Compound, Symmetry, System, Theory, Remark, Result, experimental value
chalcopyrite copper gallium disulfide, I-42d, with r2SCAN cell and atomic positions, LC-ωPBE, -, theoretical band gap 7.01 eV, "band gap 2.38 eV (chalcopyrite, 298 K)"
Na2Ti3O7 (sodium trititanate), P21/m, -, "PBEsol, harmonic, on the crystal relaxed again in that", without LO-TO splitting, highest zone-center phonon 891 cm⁻¹, -
rock-salt EuS, Fm-3m, -, optB86b-vdW, -, longitudinal speed of sound 4.27 km/s; transverse speed of sound 2.59 km/s; Debye temperature 287 K, Debye temperature 262 K (cubic)
rock-salt ytterbium monosulfide, Fm-3m, -, r2SCAN+D4, without LO-TO splitting, highest zone-center phonon 232 cm⁻¹, "zone-centre TO phonon 203 cm⁻¹ (77 K, IR)"
SrMgSnSe4, Fdd2, -, PBE+D3, -, lattice constant a 21.623 Å; lattice constant b 21.808 Å; lattice constant c 13.365 Å, "a = 21.76, b = 21.858, c = 13.406 Å (293 K, diffraction, on the paper's own axes)"
cubic cesium trichlorostannate, -, geometry from r2SCAN plus rVV10 nonlocal correlation, r2SCANh, -, theoretical least direct gap 1.18 eV, "band gap 2.83 eV (cubic perovskite, powder, 300 K, UV-visible diffuse reflectance)"
zirconium nickel tin half-Heusler, -, -, "r2SCAN, corrected for spin-orbit coupling", -, formation energy -0.75 eV per atom, -
eskolaite (chromic oxide), -, -, optB88-vdW, in its own antiferromagnetic order, magnetic moment 0.00 μB per atom, -
Cu3N (cuprous nitride), Pm-3m, -, "PBEsol, harmonic, on the crystal relaxed again in that", without LO-TO splitting, highest zone-center phonon 672 cm⁻¹, "Cu3N (cubic anti-ReO3, Pm-3m): highest zone-centre phonon 629.1 cm⁻¹ (film, FTIR reflectivity and transmissivity)"
Sn2Na3ClF6, R-3c, -, vdW-DF-cx, -, formation energy -2.43 eV per atom, -
Li2BeF4 (lithium tetrafluoroberyllate), R-3, -, r²SCAN, -, cohesive energy 4.83 eV per atom, -
rock-salt lithium chloride, -, -, r2SCAN+D3, "of the electrons alone, at long wavelengths", refractive index 1.69; birefringence 0.000, "refractive index 1.662 (at 589 nm, 298 K)"
MnSn2 (manganese distannide), I4/mcm, -, r2SCAN+D4, -, lattice constant a 6.697 Å; lattice constant c 5.544 Å, "a = 6.66, c = 5.44 Å (CuAl2 type, X-ray diffraction)"
Li2SO4·H2O, P21, -, vdW-DF2, -, lattice constant a 5.512 Å; lattice constant b 4.918 Å; lattice constant c 8.252 Å; cell angle β 107.57 degrees, "a = 5.448, b = 4.834, c = 8.141 Å (single crystal, 90 K, single-crystal X-ray diffraction, on the paper's own axes)"
CdI2-type germanium diiodide, -, -, PBE0, -, lattice constant a 4.277 Å; lattice constant c 7.567 Å, "a = 4.249, c = 6.833 Å (hexagonal, single crystal)"
CsCl-type CsBr, Pm-3m, -, rev-vdW-DF2, -, TO phonon at Γ 74.2 cm⁻¹, "zone-centre TO phonon 73 cm⁻¹ (CsCl type, infrared reflectivity oscillator fit)"